Simulation summary

thortveitite-type Mn2P2O7 [C2/m]
functional: PBE0
spin moment at the Mn site: 4.27 μB

zinc-blende BeSe [F-43m]
functional: revPBE
cell length a: 5.214 angstrom
experimental value: a = 5.13 Å (sphalerite)

chalcopyrite CuGaS2
functional: r²SCAN0
remark: without LO-TO splitting
highest phonon wavenumber at q = 0 (without LO–TO splitting): 377 1/cm
experimental value: highest zone-centre phonon 372 cm⁻¹ (chalcopyrite, Raman spectroscopy)

LiGaO2 [Pna2_1]
functional: LAK
cell length a: 5.441 angstrom
b: 6.380 angstrom
c: 5.049 angstrom
experimental value: a = 5.395, b = 6.367, c = 5.005 Å (diffraction, on the paper's own axes)

orthorhombic NdGaO3
functional: PBE+D3
remark: without LO-TO splitting
highest phonon wavenumber at q = 0 (without LO–TO splitting): 657 1/cm

Bi4Si3O12 [I-43d]
functional: SCAN
ΔEf: -2.10 eV per atom

rock-salt BaSe
functional: PBEsol, Reuss's bound at 300 K, on the crystal relaxed again in that
bulk elastic modulus: 38 GPa
experimental value: bulk modulus 41.5 GPa

La4Cu6MnS10 [P-1]
functional: rVV10
mean atomic volume: 19.9 Å³ per atom
experimental value: volume 19.36 Å³/atom (diffraction)

GdAlO3 perovskite
functional: r²SCAN+D3, with HSE06's ε∞
static relative permittivity: 18.7
experimental value: static permittivity 18.4 (ceramic, at 10 GHz)

HoCoO3 [Pnma], on the r2SCAN+U structure
functional: PBEsol-1/2
remark: 4f levels left out
theoretical smallest direct band-gap energy Eg,dir: 0.33 eV

CaMg2Bi2 [P-3m1]
functional: BEEF-vdW
ΔEf: -0.52 eV per atom

In4Se3 [Pnnm]
functional: revPBE
theoretical energy gap: 0.34 eV
experimental value: band gap 0.65 eV (approximate)

Ba3Bi2TeO9 [P-3c1]
functional: r²SCAN+D4
theoretical smallest direct band-gap energy Eg,dir: 2.72 eV

zircon-type LuVO4
functional: LAK
mean atomic volume: 13.0 Å³ per atom
experimental value: volume 12.80 Å³/atom (298 K, diffraction)

Yb2Ni12P7 [P-6]
functional: revPBE+D3
sound velocity, longitudinal: 5.90 km s⁻¹
transverse acoustic velocity: 3.05 km s⁻¹
Debye temperature (ΘD): 448 K

Heusler Pd2ZrAl
functional: AM05
mean atomic volume: 16.2 Å³ per atom

senarmontite (Sb2O3)
functional: HSEsol
theoretical smallest direct band-gap energy Eg,dir: 4.34 eV
experimental value: Sb2O3 (orthorhombic, Pccn): optical gap 3.3 eV

AlB2-type CrB2
functional: PBE+D3
bulk elastic modulus: 277 GPa
experimental value: bulk modulus 240.2 GPa (single crystal, 300 K, rectangular parallelepiped resonance)

Pb2(VO)3(SeO3)5 [Pnma]
functional: BLYP
remark: it relaxed far from the starting structure
cell length a: 18.199 angstrom
b: 11.045 angstrom
c: 9.286 angstrom
experimental value: a = 17.013, b = 10.71, c = 9.059 Å (293 K, diffraction, on the paper's own axes)

Tl2BiP2S7 [C2/c]
functional: BEEF-vdW
cell length a: 23.734 angstrom
b: 6.881 angstrom
c: 19.422 angstrom
angle between the a and c axes: 120.60 °

half-Heusler TiNiSn [F-43m]
functional: rVV10
cell length a: 5.977 angstrom
experimental value: a = 5.927 Å (MgAgAs type (half-Heusler))

BaHgSe2 [Pmc2_1]
functional: r2SCAN meta-GGA
mean atomic volume: 31.8 Å³ per atom
experimental value: volume 30.76 Å³/atom (153 K, diffraction)

Li2WO4 [R-3]
functional: r²SCAN0
cell length a: 14.260 angstrom
c: 9.502 angstrom
experimental value: a = 14.361, c = 9.602 Å (phenakite type, single crystal, X-ray diffraction)

TiRh [P4/mmm]
functional: rev-vdW-DF2
mean atomic volume: 14.7 Å³ per atom
experimental value: volume 14.95 Å³/atom (diffraction)